Calculated properties

[HSE06] MgIr2 (C2/m, no. 12): calculated E_gap = 0.00 eV
[r²SCAN] Ba4PdSn (C2/c, no. 15): calculated E_gap = 0.00 eV
[r2SCAN+rVV10] Ag2OsCl4F2 (C2/m): calculated E_gap = 1.29 eV
[r2SCAN+rVV10] Ca2ScZrSb4 (P2/m, no. 10): calculated E_gap = 0.00 eV
[HSE06] RbMnCl3·2H2O (P-1, no. 2): calculated E_gap = 5.31 eV
[HSE06] K4AuHCl2 (P2/m, no. 10): calculated E_gap = 3.53 eV
[HSE06] NaNi(SO4)F·2H2O (P21/m): calculated E_gap = 6.16 eV
[r2SCAN+rVV10] TlSe-type InGaSe2: calculated E_gap = 0.00 eV
[HSE06] Cs2SrPbBr6 (P4/mmm, no. 123): calculated E_gap = 2.86 eV
[HSE06] Cs2Cu(SO4)2·6H2O Tutton's salt: calculated E_gap = 4.58 eV
[HSE06] Ga2Te5 (I4/m): calculated E_gap = 1.52 eV; vs experimental value: Ga2Te5 (I4/m): smallest direct gap = 1.36 eV (film, optical absorption corrected for scattering)
[HSE06] CePaN2Se (I4mm): calculated E_gap = 1.37 eV
[r²SCAN] Mg5Al9 (R-3m, no. 166): calculated E_gap = 0.00 eV
[HSE06] Ba3CrO6 (Cmc21): calculated E_gap = 1.86 eV
[HSE06] HgPdSe2 (C2/m): calculated E_gap = 1.16 eV
[HSE06] Yb2MgIrO6 (R-3, no. 148): calculated E_gap = 1.05 eV